First-principles data

tungsten trichloride (No. 221) by WC => average volume per atom 26.3 Å³ per atom
BaZnPbGa2 (Imm2) by DFT (PBEsol) => average volume per atom 24.3 Å³ per atom
Ti4CoCu3 (I4mm) by SevenNet-l3i5 (machine-learned potential) => average volume per atom 14.1 Å³ per atom
Ga3Al5PAs7 (No. 160), pressure: 1.5 GPa by PET-OMat-S (machine-learned potential) => average volume per atom 22.8 Å³ per atom
NiAuPd3Ag (P-6m2) by r2SCAN meta-GGA => average volume per atom 15.4 Å³ per atom
MnNi5Ga6 (No. 71) by PET-OMat-S (machine-learned potential) (remark: not the ground state) => average volume per atom 12.4 Å³ per atom
CH3N3O2Se (No. 2), pressure: 8 GPa by DFT-LDA => average volume per atom 8.8 Å³ per atom
Ta3W2Mo (No. 65) by DFT (PBEsol) => average volume per atom 16.5 Å³ per atom
C15 HfMo2 by HSE06 hybrid DFT => average volume per atom 17.8 Å³ per atom [measured: volume = 17.97 Å³/atom (diffraction)]
Ag2ScAlSTe3 (No. 1) by MACE-MPA-0 (machine-learned potential) => average volume per atom 30.5 Å³ per atom
Pb2SnSSe2 (No. 164) by r2SCAN meta-GGA => average volume per atom 27.8 Å³ per atom
Ta3TiMn8Al4 (No. 221) by r2SCAN meta-GGA (remark: doubtful) => average volume per atom 14.5 Å³ per atom
Al3B4N6As (No. 160), +1.6% biaxial strain parallel to (0001) by r2SCAN meta-GGA => average volume per atom 9.2 Å³ per atom
Rh5Cu2 (No. 71), +1.2% strain applied along the [001] axis by HSE12s => average volume per atom 13.1 Å³ per atom
cerium fluorosulfide (No. 194) by DFT (PBEsol) => average volume per atom 17.9 Å³ per atom [measured: CeSF (P4/nmm): volume = 18.58 Å³/atom (diffraction)]
BaSrZr2As4O16 (No. 12) by DFT (PBEsol) => average volume per atom 15.5 Å³ per atom
MnPdPtO6 (No. 162) by r2SCAN+rVV10 (remark: not the ground state) => average volume per atom 11.1 Å³ per atom
NaBaAgSnS4 (I-4) by r2SCAN meta-GGA => average volume per atom 25.9 Å³ per atom
SrSnN2O8 (No. 12) by HSE06 hybrid DFT => average volume per atom 11.7 Å³ per atom
CoPt2Cu3 (No. 47) by r2SCAN meta-GGA => average volume per atom 12.8 Å³ per atom
Pd6AuCu (No. 123) by PET-MAD-S 1.6 (machine-learned potential) => average volume per atom 14.9 Å³ per atom
CH4N2Te (No. 62) by rVV10 => average volume per atom 13.6 Å³ per atom
Au4Cu3In (No. 139) by PET-OMAD-S (machine-learned potential) => average volume per atom 15.3 Å³ per atom
Cs2NiTeO6 (No. 164), pressure: 8 GPa by PET-MAD-S 1.6 (machine-learned potential) => average volume per atom 15.5 Å³ per atom
Pb2ZnHgTe4 (No. 10), pressure: 4.5 GPa by PET-OMAD-S (machine-learned potential) => average volume per atom 26.7 Å³ per atom
Si5CSn4 (No. 160), pressure: 3 GPa by DFT (PBEsol) => average volume per atom 22.4 Å³ per atom
SbO2IF8 (P21/c), at 8 GPa by r2SCAN+D3(BJ)-ATM => average volume per atom 11.1 Å³ per atom [measured: SbO2IF8 (P21/c) at ambient pressure: volume = 14.60 Å³/atom (diffraction)]
Cs4Li3AgTi2Te8 (No. 5), +1% biaxial strain parallel to (001) by r2SCAN meta-GGA => average volume per atom 37.6 Å³ per atom
KLaSSe (R3m) by r2SCAN meta-GGA => average volume per atom 30.7 Å³ per atom
Pb3Zn2STe4 (No. 160), pressure: 1.5 GPa by optPBE-vdW => average volume per atom 29.5 Å³ per atom
ScCuV2O7 (C2) by r2SCAN meta-GGA => average volume per atom 12.7 Å³ per atom
Sc2Mn3Ga (No. 166), pressure: 5 GPa by PET-OMAD-S (machine-learned potential) => average volume per atom 13.6 Å³ per atom